First-principles data

| Compound | Space group | Functional | Minimum direct G0W0 band gap (HSE06 starting point) [eV] | E_g^dir − E_g (HSE06+G0W0) [eV] | experimental value |
|---|---|---|---|---|---|
| Hg3Te2Br2 | I213 | G0W0@HSE06 | 3.30 | 0.10 | band gap = 2.7 eV (cubic) |
| AlN | F-43m | G0W0@HSE06 | 6.59 | 0.93 | AlN (F-43m): smallest direct gap = 5.93 eV (film, spectroscopic ellipsometry) |
| ordered Mg0.2Zn0.8Te | P3m1 | G0W0@HSE06 | 2.77 | 0.00 | - |
| BaPtF6 | R-3 | G0W0@HSE06 | 7.45 | 0.03 | - |